In the lab, NaFeO2 (β, Pna21) shows an ordered moment of 4.2 μB (for Fe, 290 K). LDA predicts that monoclinic sodium ferrite (space group C2/m, #12) has a max. atomic spin moment m_s of 3.980 μB. PBEsol gives hercynite (iron aluminate) a max. atomic spin moment m_s of 3.104 μB. PBE predicts that Sn-site vanadium (next to 6 Se) in a sheet of ordered SnSe1.5S0.5 (1 out of 12) has a max. atomic spin moment m_s of 1.018 μB. PBE gives Li2MnF4 (space group Cmmm) a max. atomic spin moment m_s of 4.919 μB. Experimentally, CrTe (P63/mmc) has an ordered moment of 2.45 μB (NiAs type, for Cr). HSE06 predicts that NiAs-type chromium monotelluride has a max. atomic spin moment m_s of 3.866 μB. LDA gives CdNiO2 (space group R-3m) a max. atomic spin moment m_s of 1.421 μB. optB86b-vdW+U gives orthorhombic AlCrO2Cl2 (space group Pmm2, #25) a max. atomic spin moment m_s of 2.952 μB. HSE06 predicts that the (010) face of monoclinic TiCoLi2O4 (space group C2/m, #12) (5.9 Å slab) has a max. atomic spin moment m_s of 2.595 μB. RPBE predicts that K2ReI4Cl2 (space group I4/mmm) has a max. atomic spin moment m_s of 2.271 μB. PBEsol gives an ultrathin sheet of manganese phosphorus trisulfide (remark: not the ground state) a max. atomic spin moment m_s of 4.147 μB. vdW-DF-cx gives monoclinic Fe2CdBa3O6 (space group C2/m, #12) a max. atomic spin moment m_s of 2.897 μB. r2SCAN gives Si-site Bi in rhombohedral Ag2SiTeO6 (space group R3, #146) (1 out of 4) a max. atomic spin moment m_s of 0.138 μB. r2SCAN+rVV10 predicts that an ultrathin sheet of rhombohedral vanadium(III) chloride (space group R-3, #148) (2-layer stack) has a max. atomic spin moment m_s of 1.863 μB. PBE gives O-site N (next to 1 W) in α-tungsten trioxide (space group P4/ncc, #130) (4.17% N-doped) (remark: doubtful: the cells may differ in a second way, such as a distortion that only some of them made, so their differences needn't come from the stated change) a max. atomic spin moment m_s of 0.456 μB. PBE gives Ba-site K in rhombohedral CuSrBaO2Br (space group R3m, #160) (1 out of 4) a max. atomic spin moment m_s of 0.149 μB. PBEsol gives the (100) surface of CoF2 (space group P42/mnm) (6.9 Å film) a max. atomic spin moment m_s of 2.533 μB. Experimentally, MnBi2Te4 (R-3m) has an ordered moment of 4.04 μB (for Mn, 10 K, neutron powder diffraction). optB88-vdW predicts that MnBi2Te4 (space group R-3m) has a max. atomic spin moment m_s of 4.427 μB. r2SCAN+rVV10 gives an ultrathin sheet of orthorhombic chromium(II) iodide (space group Cmc21, #36) (4-layer stack) a max. atomic spin moment m_s of 3.838 μB. PBE gives a neutral H interstitial in La4Ti3O12 (space group R-3) (38-atom cell) a max. atomic spin moment m_s of 0.175 μB. PBE gives the (100) face of tetragonal lithium manganese arsenate (space group I-4, #82) (5.0 Å slab) a max. atomic spin moment m_s of 4.403 μB. Experiment gives LiCoF4 (P21/c) an ordered moment of 3.62 μB (for Co, at 2 K, by neutron diffraction, on a powder). HSE06 gives LiCoF4 (space group P21/c) (remark: not the ground state) a max. atomic spin moment m_s of 1.777 μB. HSE03 predicts that Br substituting for S (site 2 of 2) in alpha-NaS (space group P-62m) (5.56% Br) has a max. atomic spin moment m_s of 0.113 μB. As measured, MnGeO3 (R-3) has an ordered moment of 4.6 μB (for Mn, 4.2 K, time-of-flight neutron powder diffraction). r2SCAN gives ilmenite-type MnGeO3 (space group R-3) a max. atomic spin moment m_s of 4.507 μB. PBE+D3(BJ) gives neutral interstitial N in tetragonal Ga2NAs (space group P-4m2, #115) (cell size N_atoms = 32) a max. atomic spin moment m_s of 0.296 μB. As measured, unstrained NaCrS2 (O3-type layered, rhombohedral, R-3m) has an ordered moment of 3 μB (for Cr, quoted experimental value). WC predicts that rhombohedral sodium chromium disulfide (space group R-3m, #166) ((0001) biaxial strain, ε_∥ = -3%) has a max. atomic spin moment m_s of 2.983 μB. LDA gives Fe4Co3Pd (space group Im-3m) a max. atomic spin moment m_s of 2.701 μB. r2SCAN gives monoclinic MnNa3CAsO7 (space group P21/m, #11) a max. atomic spin moment m_s of 4.545 μB. LDA gives an ultrathin sheet of α-molybdenum trichloride (number of layers: 1) a max. atomic spin moment m_s of 0.000 μB. HSE06 predicts that hexagonal FeMnIn2O6 (space group P-6m2, #187) (remark: not the ground state) has a max. atomic spin moment m_s of 3.969 μB. r2SCAN predicts that tetragonal VTiO4 (space group I-4m2, #119) has a max. atomic spin moment m_s of 0.857 μB. HSE06 predicts that Nb4MnC2S4 (space group P2/m) has a max. atomic spin moment m_s of 3.994 μB. In the lab, NdGaO3 (Pnma) shows an ordered moment of 1.1 μB (for Nd, roughly, below about 1 K, by neutron diffraction, on a powder). r2SCAN+rVV10 gives rhombohedral neodymium gallate (space group R-3c, #167) a max. atomic spin moment m_s of 2.675 μB.